Calculated properties

Ba2GePt6Si in #12; r²SCAN; real part of the dielectric constant at a wavelength of 633 nm 2.6; absorptive part ε_2 of the complex permittivity for 633 nm light 22
H4O4P2Sr in #15; r2SCAN+rVV10; elastic shear modulus 15.7 GPa; Young's modulus E 38.5 GPa; Poisson ratio (ν) 0.22; theoretical density 2.73 g/cm³; bulk modulus (K) 18.3 GPa; universal elastic anisotropy (A_U) 2.6
SrMg2Zn2Ga2 in R-3m; r²SCAN; magnitude of the Mg quadrupole coupling constant 0.834 MHz; highest-frequency Mg NQR line 0.250 MHz; electric field gradient V_zz at Zn 7.55 ×10²¹ V/m²; Zn quadrupolar asymmetry parameter η_Q 0.00; magnitude of the Zn quadrupole coupling constant 22.3 MHz; highest-frequency Zn NQR line 6.68 MHz
Na2Co2(C2O4)3·2H2O in #14; r2SCAN+U+rVV10; volume 10.9 A^3/atom [expt.: volume = 11.28 Å³/atom (293 K, diffraction)]
Br6CsRe in #15; r2SCAN+rVV10; volume 31.0 A^3/atom
As2BaCoNi in #119; r²SCAN; avg. Bader vol. (Ba) 25.8 Å3; avg. Bader vol. (Co) 13.1 Å3; avg. Bader vol. (Ni) 13.5 Å3; avg. Bader vol. (As) 23.7 Å3
GaPd2Sc2 in #71; r²SCAN; magnitude of the Pd quadrupole coupling constant 249 MHz; highest-frequency Pd NQR line 74.2 MHz; electric field gradient V_zz at Ga 8.04 ×10²¹ V/m²; Ga quadrupolar asymmetry parameter η_Q 0.76; magnitude of the Ga quadrupole coupling constant 33.2 MHz; highest-frequency Ga NQR line 18.1 MHz
RhRuY2 in #123; r²SCAN; Im ε_inter at ħω = 0.5 eV 45; Im ε_inter at ħω = 0.75 eV 36; Im ε_inter at ħω = 1 eV 26; Im ε_inter at ħω = 1.25 eV 16; Im ε_inter at ħω = 1.5 eV 13; Im ε_inter at ħω = 2 eV 10
YCuW2O8 in P2/c; r²SCAN; elastic shear modulus 37.3 GPa; Young's modulus E 99.8 GPa; Poisson ratio (ν) 0.34; theoretical density 7.35 g/cm³; bulk modulus (K) 86.8 GPa; universal elastic anisotropy (A_U) 2.6
AlSi5Y5 in #63; r²SCAN; formation energy per atom -0.84 eV per atom
Al3Fe4Nb in #123; r²SCAN; distance between the nearest iron and aluminum atoms 2.54 Å; distance between the nearest niobium and iron atoms 2.59 Å
AuCuZn4 in #12; r²SCAN; distance between the nearest copper and zinc atoms 2.52 Å; distance between the nearest gold and zinc atoms 2.63 Å